First-principles data

Task: estimate the r2SCAN result for YbPd2 (space group Fd-3m, no. 227).
Answer: maximum magnetic moment on an individual atom 0.24 μ_B, magnetization 0.00 T, modulus of the electron spin polarization P(E_F) 0.0 % and lowest energy among non-FM spin configurations, referenced to FM -1 meV per magnetic atom

Task: estimate the HSE06 result for Mn2VF6 (space group P-31m, no. 162).
Answer: maximum magnetic moment on an individual atom 4.28 μ_B, magnetization 0.71 T and lowest energy among non-FM spin configurations, referenced to FM -10 meV per magnetic atom

Task: estimate the r2SCAN+U result for Ba12Cr9Sb3O34 (space group R3) (remark: the magnetic order is undecided).
Answer: maximum magnetic moment on an individual atom 2.38 μ_B, magnetization 0.04 T and lowest energy among non-FM spin configurations, referenced to FM -81 meV per magnetic atom

Q: What does r2SCAN+U give for Rb2FeI3Br (space group P21, no. 4) (remark: the magnetic order is undecided)?
A: The maximum magnetic moment on an individual atom is 3.55 μ_B, the magnetization is 0.14 T and the lowest energy among non-FM spin configurations, referenced to FM is 0.0 meV per magnetic atom.

Q: What does r2SCAN give for V3Sb2 (space group C2/m, no. 12)?
A: The maximum magnetic moment on an individual atom is 1.60 μ_B, the magnetization is 0.24 T, the modulus of the electron spin polarization P(E_F) is 2 % and the lowest energy among non-FM spin configurations, referenced to FM is -46 meV per magnetic atom.

Task: estimate the r2SCAN+U result for fluorite-type cobaltous fluoride.
Answer: maximum magnetic moment on an individual atom 2.71 μ_B, magnetization 0.00 T and lowest energy among non-FM spin configurations, referenced to FM -10 meV per magnetic atom
Experimentally, CoF2 (P42/mnm) has an ordered moment of 2.57 μB (for Co, at a low temperature).

Q: What does r2SCAN give for K3FeTe2O9 (space group R-3m)?
A: The maximum magnetic moment on an individual atom is 3.81 μ_B, the magnetization is 0.00 T and the lowest energy among non-FM spin configurations, referenced to FM is -69 meV per magnetic atom.

Task: estimate the PBE result for Gd7P3Se6 (space group P-31m, no. 162).
Answer: maximum magnetic moment on an individual atom 6.91 μ_B, magnetization 0.00 T and lowest energy among non-FM spin configurations, referenced to FM -5 meV per magnetic atom

Task: estimate the r2SCAN+rVV10 result for TlCrCl3 (space group C2/c, no. 15).
Answer: maximum magnetic moment on an individual atom 3.35 μ_B, magnetization 0.00 T and lowest energy among non-FM spin configurations, referenced to FM -52 meV per magnetic atom

Task: estimate the r2SCAN+U+rVV10 result for KNiCrF6 (space group F-43m).
Answer: maximum magnetic moment on an individual atom 2.44 μ_B, magnetization 0.49 T and lowest energy among non-FM spin configurations, referenced to FM 13 meV per magnetic atom

Task: estimate the r2SCAN result for Fe5Al (space group C2/m, no. 12).
Answer: maximum magnetic moment on an individual atom 2.72 μ_B, magnetization 2.01 T, modulus of the electron spin polarization P(E_F) 20 % and lowest energy among non-FM spin configurations, referenced to FM 129 meV per magnetic atom

Task: estimate the HSE06 result for manganic oxide (space group R-3, no. 148).
Answer: maximum magnetic moment on an individual atom 4.08 μ_B, magnetization 0.00 T and lowest energy among non-FM spin configurations, referenced to FM -53 meV per magnetic atom
In the lab, Mn2O3 (Pbca) shows an ordered moment of 3.1 μB (for Mn, 2 K, neutron powder diffraction).